First-principles data

According to MGGAC, GaCdNiCo2CuFe2 [Pmm2] (1 + 1 superlattice) has a magnetic moment per atom of 1.17 μB per atom.
In the lab, Fe0.75Pt0.25 (Pm-3m) shows a saturation moment per atom of 2.15 μB. At the DFT (PBEsol) level, Fe3Pt [Pmmn] (remark: doubtful) shows a magnetic moment per atom of 0.46 μB per atom.
At the r2SCAN meta-GGA level, Co2Pt4WMo [C2/m] (2 + 2 superlattice) shows a magnetic moment per atom of 0.43 μB per atom.
At the v2-sregTM level, CoCuF4 [Cmmm] (1 + 1 superlattice) shows a magnetic moment per atom of 0.67 μB per atom.